With PBE, we obtain for PbZrO3 [P4mm] a theoretical band gap of 2.22 eV.
Calculations on β-CsCl with GW (G0W0 from PBE) yield a theoretical band gap of 7.59 eV. Experimentally, CsCl (Pm-3m) has a band gap of 8.3 eV.
With HSE06, we obtain for AlSb a theoretical band gap of 1.74 eV. When AlSb (F-43m) is measured, the band gap is 1.58 eV (zincblende, 300 K).
Calculations on LuInO2Se [P2/m] (at 10 GPa) with WC yield a theoretical band gap of 0.00 eV.
With PBEsol, we obtain for B2 MgLa [Pm-3m] a theoretical band gap of 0.00 eV. Experimentally, it has a band gap of 0 eV (a metal, no gap).
Calculations on K2TaNbO6 [P4/mmm] with HSE06@PBE yield a theoretical band gap of 3.49 eV. In experiments on KTa0.5Nb0.5O3 (alloy), the band gap is 3.6 eV.
With LDA, we obtain for ordered Pt2Si0.5Ge2.5 [Imm2] (on the lattice of Sn4SiGe5) a theoretical band gap of 0.00 eV.
With PBE, we obtain for NbHg [Pmma] (on the lattice of NbRh) a theoretical band gap of 0.00 eV.
Calculations on BeO [P42/mnm] with HSE06@PBE yield a theoretical band gap of 9.07 eV. When BeO (wurtzite, P63mc) is measured, the band gap is 10.5 eV (approximate value).
With r2SCAN+SOC, we obtain for HgIn [R-3m] (+2.4% biaxial strain in the (0001) plane, other dimensions held) a theoretical band gap of 0.00 eV. In experiments on unstrained HgIn (R-3m), the band gap is 0 eV (a metal, no gap).
Calculations on MgZnO2 [P3m1] with HSE06 yield a theoretical band gap of 3.51 eV. Experimentally, Mg0.5Zn0.5O (alloy) has a band gap of 4.5 eV (film, metastable solid solution).
With LDA, we obtain for α-Ge3N4 (-2% biaxial strain in the (0001) plane) a theoretical band gap of 2.80 eV.
Calculations on Ti3MoCN [Imm2] (+3% uniaxial strain along [010]) with r2SCAN yield a theoretical band gap of 0.00 eV.
With PBE, we obtain for zinc-blende SiGe [F-43m] (-0.75% biaxial strain in the (001) plane) a theoretical band gap of 0.49 eV. Measurements on Si0.5Ge0.5 (alloy, amorphous) find an optical gap of 1.43 eV (film, hydrogenated a-Si,Ge:H, about 50 at.% Ge, magnetron sputtered, Tauc plot).
Calculations on anatase-type ZrO2 (-1.5% uniaxial strain along [001]) with r2SCAN yield a theoretical band gap of 4.40 eV. Measurements on unstrained ZrO2 (phase not stated) find a band gap of 5.6 eV (nominal reported gap).
Calculations on LiAgCl2 [P4/mmm] with GW (G0W0 from PBE) yield a theoretical band gap of 2.93 eV.
With HSE06@PBE, we obtain for Bi2InGaO6 [P-6m2] (at 3 GPa) a theoretical band gap of 2.30 eV.
Calculations on K3ScI6 [Fm-3m] with HSE06 yield a theoretical band gap of 3.56 eV.
Calculations on Cd2BVO6 [R3] (on the lattice of Mg2BVO6) with HSE03 yield a theoretical band gap of 3.44 eV.
Calculations on CsCl-type IrTi with PBE yield a theoretical band gap of 0.00 eV. Measurements on IrTi (phase not stated) find a band gap of 0 eV (a metal, no gap).
With r2SCAN, we obtain for HfTaSi4 [F222] a theoretical band gap of 0.00 eV.
Calculations on ordered W0.75Mo0.25O3 [Pmm2] (-2.4% biaxial strain in the (001) plane) with HSE06@PBE yield a theoretical band gap of 1.96 eV.
With HSE06@PBE, we obtain for wurtzite ZnS [P63mc] a theoretical band gap of 3.21 eV. As measured, it has a band gap of 3.91 eV (2H, 2 K, gap at Gamma).
With LDA, we obtain for HfZrO4 [P-4m2] a theoretical band gap of 4.17 eV.
Calculations on TiTa2 [Fd-3m] (on the lattice of HfTa2) with AM05 yield a theoretical band gap of 0.00 eV.
Calculations on h-YFeO3 [P63/mmc] (spins alternating (0001) planes) with PBEsol yield a theoretical band gap of 0.00 eV. Experiment gives YFeO3 (Pnma) a band gap of 2.6 eV (n-type electrode).
Calculations on tetragonal AgI [P4/nmm] with PBE+D3(BJ) yield a theoretical band gap of 1.25 eV. In the lab, AgI (P63mc) shows a band gap of 2.8 eV.
With HSE06@PBE, we obtain for In2AlGaP3As [Pmm2] (at 2 GPa) a theoretical band gap of 1.73 eV.
Calculations on Y3TlZnP4 [P-43m] (-1.6% biaxial strain in the (001) plane) with r2SCAN yield a theoretical band gap of 1.13 eV.
With PBEsol, we obtain for ordered CdSe0.8Te0.2 [I-4m2] a theoretical band gap of 0.36 eV. Experiment gives CdSe0.8Te0.2 (alloy, P63mc) a band gap of 1.56 eV (film, optical absorption).
Calculations on W2V2S7Se [Pm] with HSEsol yield a theoretical band gap of 0.00 eV.
Calculations on HfWO5 [I4mm] with PBEsol yield a theoretical band gap of 1.48 eV.